compound & space group & functional & result & experiment \\
\hline
C6H8ClNO2 & P-1, No. 2 & r²SCAN+rVV10 & electron occupation of the 2p subshell per carbon atom 2.6; normalized first moment of the occupied C 2p projected density of states about the VBM -5.39 eV; electron occupation of the 1s subshell per hydrogen atom 0.6; normalized first moment of the occupied H 1s projected density of states about the VBM -6.17 eV; electron occupation of the 2p subshell per oxygen atom 4.7; normalized first moment of the occupied O 2p projected density of states about the VBM -4.33 eV & - \\
CsVO2(NO3)2 & P2_12_12_1, No. 19 & r²SCAN & ⟨q_Bader⟩(Cs) 0.95 e; ⟨q_Bader⟩(V) 2.30 e; ⟨q_Bader⟩(N) 0.89 e; ⟨q_Bader⟩(O) -0.63 e & - \\
LiAgFeBr5 & C2/c & r²SCAN+U+rVV10 & ΔE_f -0.80 eV per atom & - \\
Co(NH3)6(SeCN)Cl2 & C2/m, No. 12 & r²SCAN+SOC & energy separation of the spin-split valence bands 0.00 meV; k-linear spin-splitting coefficient of the valence band 0.00 eV Å; conduction-band spin splitting 0.00 meV; linear spin-splitting coefficient of the conduction band 0.00 eV Å & - \\
BaIn4 & I4/mmm, No. 139 & r²SCAN & Ba 5d partial density of states at the Fermi level per eV per Ba atom 0.16; In 5s partial density of states at the Fermi level per eV per In atom 0.031; In 5p partial density of states at the Fermi level per eV per In atom 0.16 & - \\
V3PtN & Pmmm & r²SCAN & Fermi-level density of states 0.49 per eV per atom & - \\
CuHg2InS4 & Pmn2_1, No. 31 & r²SCAN & avg. Bader vol. (Cu) 14.3 Å3; avg. Bader vol. (Hg) 25.0 Å3; avg. Bader vol. (In) 19.3 Å3; avg. Bader vol. (S) 26.2 Å3 & - \\
Li2Mn(SO4)2 & P21/c & r²SCAN+U & mean local plus induced spin moment per Mn atom 5 μ_B & - \\
V3Co20B6 & Fm-3m & r²SCAN & Fermi-level density of states 0.79 per eV per atom & - \\
Mg2InCr3S8 & R-3m, No. 166 & r²SCAN & ⟨q_Bader⟩(Mg) 1.68 e; ⟨q_Bader⟩(In) 1.46 e; ⟨q_Bader⟩(Cr) 1.45 e; ⟨q_Bader⟩(S) -1.14 e & - \\
Cs2BaTa2O7 & I4/mmm, No. 139 & r²SCAN & basal-plane hole effective mass 2.2 m0 & - \\
Na2CdGe2Se6 & Cc, No. 9 & r²SCAN+rVV10 & effective hole mass along a direction tilted 2° from the c axis 0.84 m0; hole effective mass along the b axis 1.2 m0; effective hole mass along a direction tilted 2° from the normal to the b–c plane 3.0 m0 & - \\
LaPdSn2 & P2_1/m, No. 11 & r²SCAN & stiffness coefficient c11 97.7 GPa; stiffness coefficient c12 53.8 GPa; stiffness coefficient c13 71.2 GPa; stiffness coefficient c22 110 GPa; stiffness coefficient c23 72.6 GPa; stiffness coefficient c33 120 GPa & - \\
Ti2MoCu & P4/mmm, No. 123 & r²SCAN & avg. Bader vol. (Ti) 10.8 Å3; avg. Bader vol. (Mo) 20.6 Å3; avg. Bader vol. (Cu) 18.1 Å3 & - \\
cadmium titanate & Pnma, No. 62 & r²SCAN & theoretical minimum direct band gap 2.61 eV & band gap = 2.8 eV (powder, diffuse reflectance) \\
Pb2PtBr8 & C2/m, No. 12 & r²SCAN+rVV10 shifted to the HSE06 gap & theoretical absorption onset relative to the band gap 0.32 eV; energy at which direct absorption first reaches 10 per micrometre 2.82 eV; absorption coefficient at 589 nm from direct transitions 0.00 per μm; ideal PCE at 0.5 μm absorber thickness (direct transitions only) 13.9 % & - \\
RbOsH2Br8 & P-1, No. 2 & r²SCAN+rVV10 shifted to the HSE06 gap & theoretical absorption onset relative to the band gap 0.02 eV; energy at which direct absorption first reaches 10 per micrometre 1.79 eV; absorption coefficient at 589 nm from direct transitions 21 per μm; ideal PCE at 0.5 μm absorber thickness (direct transitions only) 29.3 % & - \\
CaPtTeO6 & P312 & r²SCAN & stiffness coefficient c11 259 GPa; stiffness coefficient c12 125 GPa; stiffness coefficient c13 67.2 GPa; stiffness coefficient c33 115 GPa; stiffness coefficient c44 49.9 GPa; stiffness coefficient c15 -8.1 GPa & - \\
Sr2CoRhO5 & Cmc21 & r²SCAN+U & shear elastic modulus 46.6 GPa; E 118 GPa; Poisson's coefficient ν 0.26; density 5.99 g/cm3; inverse volume compressibility 74.0 GPa; A^U 1.6 & - \\
C10H5BrCl2N2 & P2_1, No. 4 & r²SCAN+rVV10 & stiffness coefficient c46 0.8 GPa & - \\
InRuO4 & P2_1/c, No. 14 & r²SCAN & VB1–VB2 splitting in the spin channel of the VBM 0.00 eV & - \\
Y2Al2Sn & Cmmm & r²SCAN & V_zz at the Y nucleus -3.45 ×10²¹ V/m²; EFG asymmetry (Y) 0.32; V_zz at the Al nucleus -1.41 ×10²¹ V/m²; EFG asymmetry (Al) 0.85; magnitude of the Al quadrupole coupling constant 4.99 MHz; Al NQR frequency ν_NQR (highest line) 1.35 MHz & - \\
HgNiCl5 & C2/c & r²SCAN+U+rVV10 & volume per atom 22.9 Å³/atom & - \\
Ta3V3Rh2 & R32, No. 155 & r²SCAN & B_0 233 GPa & - \\
Y5Ni2Bi & I4/mcm, No. 140 & r²SCAN & real dielectric function ε_1(633 nm) -2.2; optical dielectric constant (imaginary part, 633 nm) 16 & - \\
C30H20Cu4N2O16 & P-1, No. 2 & r²SCAN+rVV10 & electron occupation of the 2p subshell per nitrogen atom 3.4; normalized first moment of the occupied N 2p projected density of states about the VBM -5.07 eV; electron occupation of the 1s subshell per hydrogen atom 0.6; normalized first moment of the occupied H 1s projected density of states about the VBM -6.23 eV; electron occupation of the 3d subshell per copper atom 9.2; normalized first moment of the occupied Cu 3d projected density of states about the VBM -2.17 eV & - \\
MgCdZn2Te4 & I-42m, No. 121 & r²SCAN+rVV10 & band gap pressure coefficient 85.8 meV/GPa; theoretical slope of E_g versus the natural logarithm of volume -3.93 eV; theoretical direct band gap deformation potential ∂E_g,dir/∂ln V -3.93 eV; inverse volume compressibility 45.8 GPa & - \\
Ba5Cd2Sb5F & Cmcm, No. 63 & HSE & theoretical band gap 0.21 eV & - \\
Hf2TaTe6 & C2/m & r²SCAN+rVV10 & worst-axis ρ_0λ 280 ×10⁻¹⁶ Ω m² & - \\
La4ZnGa3 & I4/mmm, No. 139 & r²SCAN & real dielectric function ε_1(633 nm) -1.7; optical dielectric constant (imaginary part, 633 nm) 23 & - \\
Na3LiHf2Se6 & C2/m, No. 12 & HSE & theoretical minimum direct band gap 2.45 eV; theoretical band gap in the presence of spin-orbit coupling 2.07 eV; theoretical E_g^dir (with SOC) 2.42 eV & - \\
C40H16Br2N8O2 & C2, No. 5 & r²SCAN+rVV10 & electron occupation of the 2p subshell per nitrogen atom 3.4; normalized first moment of the occupied N 2p projected density of states about the VBM -4.43 eV; electron occupation of the 4p subshell per bromine atom 5.0; normalized first moment of the occupied Br 4p projected density of states about the VBM -2.79 eV & - \\